Calculated properties

vdW-DF3-opt2 predicts that Mo2C in Pbcn has a formation energy of -0.18 eV atom⁻¹. In the lab, it shows a formation enthalpy of -52.3 kJ/mol (orthorhombic, 298 K).

MS2 gives AlB2-type chromium diboride in P6/mmm a formation energy of -0.32 eV atom⁻¹. Experiment gives it a formation enthalpy of -130 kJ/mol (298 K).

SCAN gives tetragonal thorium oxide sulfide (ThOS) in P4/nmm a formation energy of -3.35 eV atom⁻¹.

r2SCAN+rVV10 gives tetragonal iron trigallide (FeGa₃) in P4₂/mnm a formation energy of -0.11 eV atom⁻¹. Experimentally, it has a formation enthalpy of -99.2 kJ/mol (powder, 298 K, direct synthesis calorimetry).